CsAuTe (Cmcm)
functional: PET-OMAD-S (machine-learned potential)
formation energy per atom: -0.59 eV/atom

HfPdNiAl (F-43m)
functional: r²SCAN
formation energy per atom: -0.72 eV/atom

InPd3 (Pm-3m, cubic)
functional: HSE06
formation energy per atom: -0.61 eV/atom
measured: InPd3 (I4/mmm): formation enthalpy = -212.6 kJ/mol, or -0.5509 eV/atom (powder, 320 K, liquid-tin solution calorimetry)

RhSiS (P2_1/c, monoclinic)
functional: MACE-MPA-0 (machine-learned potential)
formation energy per atom: -0.57 eV/atom